DFT results

compound & space group & system & theory & remark & result & experiment \\
\hline
monoclinic NbNi2Se3 & No. 11 & - & r2SCAN+rVV10 & - & mass per unit volume 6.45 g/cm³; energy above the lowest-energy combination of other phases 19 meV atom⁻¹; atomization energy per atom 4.74 eV/atom; density of states at the Fermi level 0.59 per eV per atom & - \\
cubic tungsten (W) & No. 223 & (211) surface & DFT (r2SCAN) & - & surface energy 3.79 J/m² & W (Im-3m): mean surface energy = 2.8 J/m² (solid-vapor surface) \\
Tm2Co3Si & P63/mmc & - & DFT (r2SCAN) & 4f moments left out & largest atomic magnetic moment 1.47 μ_B; volume magnetization μ0M 0.00 T; magnitude of the spin polarisation P at the Fermi energy 0.00 %; energy by which FM order is favored over the best competing order -7 meV per magnetic atom & - \\
trigonal CdZn4S5 & No. 156 & - & DD-r2SCANH with spin-orbit coupling & - & theoretical energy gap 3.09 eV & CdZn4S5 (alloy, F-43m): band gap = 3.25 eV (film, 190 nm, optical absorption) \\
cubic double perovskite barium magnesium tungstate & - & - & a hybrid's calculation of manganese's light (HSE06 ΔSCF on r2SCAN+U's structure, scaled to measurement) & - & Eem(Mn²⁺) 1.598 eV & - \\
hexagonal SrPtIn6 & No. 187 & - & r2SCAN+rVV10 & - & net magnetic moment μ 0.00 μB per atom & - \\
hexagonal Ga4TeSe3 & No. 186 & - & hybrid DFT (HSE06) & - & theoretical energy gap 1.49 eV & - \\
Y6MgFe2 & Immm & (110) surface & DFT (r2SCAN) & - & workfunction 3.26 eV & - \\